## hexagonal ScNi<sub>2</sub>Al<sub>3</sub> (#191), element: Sc
r²SCAN, harmonic results
lowest optical phonon at Γ (negative if imaginary) by r2SCAN: 119 cm⁻¹
highest phonon at Γ without the LO shift by r2SCAN: 410 cm⁻¹
lowest phonon among the waves that double the cell (negative if imaginary) by r2SCAN: 79 cm⁻¹
most imaginary phonon (negative, or 0 if there is none) by r2SCAN: 0 cm⁻¹
top of the phonon spectrum by r2SCAN: 441 cm⁻¹
mean phonon frequency by r2SCAN: 239 cm⁻¹

## TlRuF6 (R-3m)
DFT (r2SCAN) results
net magnetic moment: 0.00 μB per atom

## cubic NaPd<sub>3</sub>O<sub>4</sub> (#223)
DFT (r2SCAN) results
volume: 11.4 Å³ per atom

## cryolite-type Na<sub>3</sub>YBr<sub>6</sub> (#14)
DFT (PBE) results
volume: 31.0 Å³ per atom

## Ti3Fe2Co2Sn (R-3m), double counting: fixed, kelvin: 600
PBEsol+DMFT at 600 K with a fixed double counting, paramagnetic results
paramagnet's gap by DMFT: 0.0 eV
mass enhancement by DMFT: 1.8
electronic heat capacity coefficient γ by DMFT, per formula unit: 43.3 mJ/(mol K²)
paramagnet's largest lasting local moment along one axis by DMFT: 0.5 μB
largest instantaneous local moment along one axis by DMFT: 1.72 μB

## orthorhombic Rb<sub>2</sub>CuSb (#63), temperature: 300, doping: 18
DFT (r2SCAN) results
complexity factor with 10¹⁸ electrons per cm³ at 300 K: 1.0
ratio of the best axis's peak power factor with electrons at 300 K to the worst axis's at that doping: 2.1
complexity factor with 10¹⁸ holes per cm³ at 300 K: 1.6
ratio of the best axis's peak power factor with holes at 300 K to the worst axis's at that doping: 12.3

## NaOH·2H2O (Cm)
r²SCAN+rVV10 results
net magnetic moment: 0.00 μB per atom

## triclinic AlV(OH)<sub>6</sub> (#1)
r²SCAN+U+rVV10 results
formation energy: -1.76 eV per atom

## orthorhombic AgCuS (#63)
DFT (PBE) results
volume: 19.2 Å³ per atom
experiment: volume 18.00 Å³/atom (diffraction)

## hexagonal PuH<sub>3</sub> (#194)
DFT (r2SCAN) results
net magnetic moment: 0.00 μB per atom

## CsBaMoF6 (F-43m)
r²SCAN+U results
volume: 22.1 Å³ per atom

## cubic CrFeBe<sub>4</sub> (#216)
DFT (r2SCAN) results
volume: 9.0 Å³ per atom

## tetragonal EuLu<sub>2</sub>ZnAl<sub>2</sub> (#139)
DFT (r2SCAN) results
shear modulus: 36 GPa
Young's modulus: 89 GPa

## tetragonal CsBa<sub>2</sub>Ta<sub>3</sub>O<sub>8</sub>S<sub>2</sub> (#123)
DFT (PBE) results
density: 6.64 g/cm³
energy above competing phases: 80 meV/atom
cohesive energy: 6.33 eV/atom

## BeAl2O4 (P-3m1)
hybrid DFT (HSE06) results
calculated band gap: 8.41 eV
experiment: BeAl2O4 (Pnma): band gap 9.0 eV (approximate value)

## monoclinic ZnHfO<sub>2</sub>F<sub>2</sub> (#13)
r²SCAN+rVV10 results
formation energy: -3.18 eV per atom